DFT results

| Crystal | Space group | System | Theory | Remark | Mean atomic volume [Å3/atom] | experiment |
|---|---|---|---|---|---|---|
| In | R-3m | - | SevenNet-l3i5 (machine-learned potential) | doubtful: it relaxed to a cell whose proportions differ from the given one's by over 8% | 27.7 | In (I4/mmm): volume 26.14 Å³/atom (diffraction) |
| ordered Ta0.6Nb0.4C | R-3m | +0.5% isotropic strain within the (0001) plane | r2SCAN | - | 11.3 | - |
| Sn2BiAuO6 | Pmm2 | - | MACE-MPA-0 (machine-learned potential) | - | 14.6 | - |
| Cd3SnBr8 | P-6m2 | - | LDA | - | 30.1 | - |
| MoSi7C8 | R3m | -0.5% [0001] uniaxial strain | r2SCAN | - | 10.6 | - |
| Pt6GeAl | P4/mmm | at 1.5 gigapascals | PET-OMat-S (machine-learned potential) | - | 15.2 | - |
| Ni4Mn3CaO12 | Im-3 | - | PBE+U | - | 10.0 | - |
| Co3Ir2Si10 | R-3m | -0.8% biaxial strain in the (010) plane | PBEsol | - | 13.4 | - |
| ordered Ge0.75Si0.25 | P3m1 | -2.25% isotropic strain within the (0001) plane | PBE | - | 22.2 | - |
| CuSb2GaTe5 | P3m1 | +1.2% biaxial strain in the (0001) plane | PBE+D3(BJ) | - | 27.0 | - |
| WHfN2 | P-6m2 | P-6m2 site ordering, fraction of unlike pairs = 25% | PET-MAD-S 1.6 (machine-learned potential) | - | 10.9 | - |
| AlInO3 | Cm | - | SevenNet-l3i5+D3(BJ) (machine-learned potential) | - | 11.2 | - |
| Zn6MoV | P4/mmm | +0.8% isotropic strain within the (100) plane | vdW-DF | - | 14.8 | - |
| IrTi3Si4 | Pm | -2% [001] uniaxial strain | PBEsol | - | 14.0 | - |
| Sc3Ga5BAl3N12 | P31m | -1% isotropic strain within the (10-10) plane | PBEsol | - | 11.1 | - |
| Cs2GeBrI5 | I4mm | - | PET-OMAD-S (machine-learned potential) | - | 39.1 | - |